First-principles data

According to DFT-r2SCAN, Ag2O3Si (P2_1/c, #14) has a lattice contribution to the thermal conductivity at 300 K, maximized over direction (Boltzmann equation, r2SCAN functional) of 1.92 W/m·K. At the DFT-r2SCAN level, CsTaO3 (P4mm) shows a high-frequency relative permittivity of 3.60, a lowest optical phonon frequency at Γ of 79 cm^-1 and a frequency of the highest optical mode at the Γ point (LO–TO splitting included) of 909 cm^-1. At the DFT-PBEsol level, Ge6P6PbPt4 (R-3, #148) shows a magnetization M of 0.0 Bohr magnetons per atom. At the DFT-r2SCAN level, Na2CrO2 (P-3m1) shows a magnetization M of 0.0 Bohr magnetons per atom. According to DFT-PBEsol, As4Ca4FKNa4O16 (I-4, #82) has a PBEsol orientation-averaged coefficient of linear thermal expansion α at 300 K in the full quasiharmonic approximation of 21.5 ppm/°C and a proportion of the positive thermal expansion contribution cancelled by negative-Grüneisen phonons at 300 K in PBEsol of 0.00 %. At the DFT-r2SCAN level, a (210)-oriented BiFe2GdO6 surface (Pmn2_1, #31) shows a surface formation energy of 0.9 J m-2. According to DFT-r2SCAN, Be2CaGe2 (P4/nmm, #129) has a cell volume per atom of 16 Å^3/atom. As measured, Be2CaGe2 (P4/nmm) has a volume of 16.03 Å³/atom (diffraction). At the DFT-r2SCAN level, H8Sn2Ti5 (P4/mmm, #123) shows a formation energy from the elements of -0.5 eV/atom. At the r2SCAN+U level, Ni9O14 (R3) shows a bulk modulus K of 200 GPa. At the DFT-r2SCAN level, CsLaNi4P4 (P4/nmm, #129) shows a plasma frequency along the a axis of 4.93 eV, a ħω_p,b of 4.93 eV, an ω_p,c of 0.24 eV and an intermediate-to-minimum plasma frequency ratio of 16.4. At the r2SCAN+U level, Ca3Fe7O24Si6 (C2, #5) shows a ρ of 4.17 g/cm^3 and a decomposition energy ΔE_d (compound minus competing phases) of 25 meV/atom. According to r2SCAN+rVV10, AsGaSi4 (P6_3mc, #186) has a formation energy from the elements of -0.1 eV/atom.